Computed values

IrKSe2 [R3m] / rSCAN (remark: doubtful: it includes the strain energy of another functional's geometry) / E_form: -0.75 eV per atom
HgMg3Se3Te [P3m1], biaxial ε_∥ = -1.2%, (11-20) plane / HSE06 hybrid DFT / calculated E_g^dir: 1.298 eV / strain energy per atom: 1.630 meV/atom / direction-averaged in-plane stress σ_ip (positive for tension): -0.744 GPa
Pb3S2Se [C2/c], biaxial ε_∥ = -2.4%, (001) plane / HISS+SOC / mean atomic volume: 26.5 Å^3/atom
Al3IrY3Zn2 [P-62m] / DFT (PBEsol) / E_form: -0.63 eV per atom
Ag2InSb2Sn [R3m], -0.75% [0001] uniaxial strain / HSEsol / calculated E_gap: 0.00 eV
AgCaSb [P63mc] / DFT-LDA / bulk elastic modulus: 66 GPa
Ga2O3 [Pbcn], biaxial ε_∥ = -1%, (100) plane / PET-OMat-S+D3(BJ) (machine-learned potential) / mean atomic volume: 9.6 Å^3/atom [measured: unstrained Ga2O3 (C2/m): volume = 10.44 Å³/atom (273 K, diffraction)]
Ag2CoSnS4 [I-42m] / PET-OMat-S (machine-learned potential) (remark: not the ground state) / mean atomic volume: 22.8 Å^3/atom
AlGe2In [P4/mmm] / DFT (PBEsol) / E_form: 0.14 eV per atom
β1-Cu3Al [Fm-3m], +1.5% uniaxial strain along [111] / MS-PBEl / density of electronic states g(E) within roughly 0.2 eV on either side of the Fermi level: 0.264 states/eV per atom / average Fermi velocity: 11.88 10⁵ m/s / strain energy per atom: 1.605 meV/atom / uniaxial normal stress (compression negative): 4.278 GPa
AlB2-type VB2 [P6/mmm] / HSE12s (remark: without LO-TO splitting) / maximum zone-center phonon frequency (no LO-TO splitting): 955 1/cm
F4La2S2Sr [I4/mmm], biaxial ε_∥ = +1%, (001) plane / HISS+SOC / mean atomic volume: 18.2 Å^3/atom
HfIn3Nb2Ti6 [Cmmm], biaxial ε_∥ = -1.2%, (001) plane / HSE12+SOC / mean atomic volume: 18.4 Å^3/atom
Mg2Pb2S5Sn [R3m], +1.2% [0001] uniaxial strain / DFT (PBEsol) / lowest ω_opt(Γ) (< 0 if imaginary): 37.12 1/cm
CO4Si [P1] / HSE06 hybrid DFT (remark: doubtful) / hole effective mass m_h* harmonically averaged over directions: 3.794 mₑ
B2NP [I-42d], P = 6 GPa / r2SCAN meta-GGA / mean atomic volume: 8.4 Å^3/atom